Computed values

Within GGA-PBEsol, platinum nickel silicide (Pt3NiSi4) in No. 11 (+3.6% shear, axes [100] and [010]) is found to have a DOS near EF (about ±0.4 eV) of 0.265 states/eV per atom, a strain energy of 4.393 meV atom⁻¹ and a shear stress τ of 2.787 GPa.
Within GGA-PBE, calcium tin zirconium oxide (Ca2SnZrO6) in No. 225 is found to have a minimum optical phonon frequency ω_min at the Γ point (imaginary modes negative) of -225.3 cm-1.
Within PET-OMat-S (machine-learned potential), intermetallic Al2Cu in No. 164 (biaxially strained by +2% in the (0001) plane) is found to have a V/N of 15.1 Å^3/atom. Measurements on unstrained Al2Cu (I4/mcm) find a volume of 14.96 Å³/atom (diffraction).
CoAg in P3m1 (spins alternating (11-20) planes) was studied in GGA-PBEsol, where its DOS near EF (about ±0.2 eV) equals 1.371 states/eV per atom, its highest spin moment of any atom equals 1.381 μ_B and its relative energy (reference: run with ferromagnetic initial moments) equals 236.7 meV per Co atom.
Within PBE+D3(BJ), alpha-Mg (biaxially strained by +3% in the (10-10) plane) (remark: doubtful) is found to have a strain energy of 8.250 meV atom⁻¹.
Within GGA-PBEsol, MnNa2GeS4 in No. 121 (biaxially strained by -2.4% in the (110) plane) is found to have a net spin moment of 0.00 μ_B/atom.
gadolinium hafnium rhodium boride (Gd2HfRh5B2) in No. 127 was studied in PBE+U, where its formation energy equals -0.77 eV/atom.
YInB2N4 in Cm (at 10 GPa) was studied in WC, where its computed Eg^dir equals 0.760 eV.
PtCrO2 in R-3m was studied in r²SCAN+rVV10 (remark: not the ground state), where its net spin moment equals 0.73 μ_B/atom.
Ti2Ag in I4/mmm (on the lattice of Zr2Ag) was studied in r²SCAN (remark: doubtful), where its DOS near EF (about ±0.2 eV) equals 0.612 states/eV per atom.
Within LDA, a sheet of As6SSe4Te4 (remark: doubtful: it includes the strain energy of another functional's geometry) is found to have a formation energy of -0.02 eV/atom.
Ge7Si3 in R3m (+1% biaxial strain in the (11-20) plane, other dimensions held) was studied in GFN1-xTB (tight binding), where its strain energy equals 2.457 meV atom⁻¹ and its mean biaxial stress (tension positive) equals 1.616 GPa.
Cd5S2SeTe2 in No. 119 (+1.2% axial strain in the [001] direction) was studied in PBE+D3(BJ), where its computed energy gap equals 0.35 eV.
Within r²SCAN, Al6Cd4O12S in No. 217 (remark: doubtful: it includes the strain energy of another functional's geometry) is found to have a formation energy of -2.60 eV/atom.
Within GGA-PBEsol, Cd3BN3 in No. 123 (in the unit cell of Mn3BN3) is found to have a DOS near EF (about ±0.2 eV) of 0.101 states/eV per atom.
Within GGA-PBE, yttrium hafnium titanium oxide (Y2HfTiO7) in No. 8 (biaxially strained by -1% in the (010) plane) (remark: doubtful) is found to have a CBM effective mass of 7.01 mₑ.